{"compound": "spinel MnFe2O4", "space_group": "Fd-3m", "system": "start: HSE06", "measured": "MnFe2O4 (Fd-3m): optical gap 1.5 eV (nanostructure, 6 nm, diffuse reflectance)", "method": "G₀W₀@HSE06", "G0W0 quasiparticle band gap with an HSE06 starting point [eV]": 2.36, "G0W0/HSE06 lowest spin-allowed direct bandgap [eV]": 2.36, "CBM exchange splitting (G0W0, HSE06 starting point) [eV]": 2.07, "VBM exchange splitting ΔE_ex (G₀W₀/HSE06) [eV]": 1.06}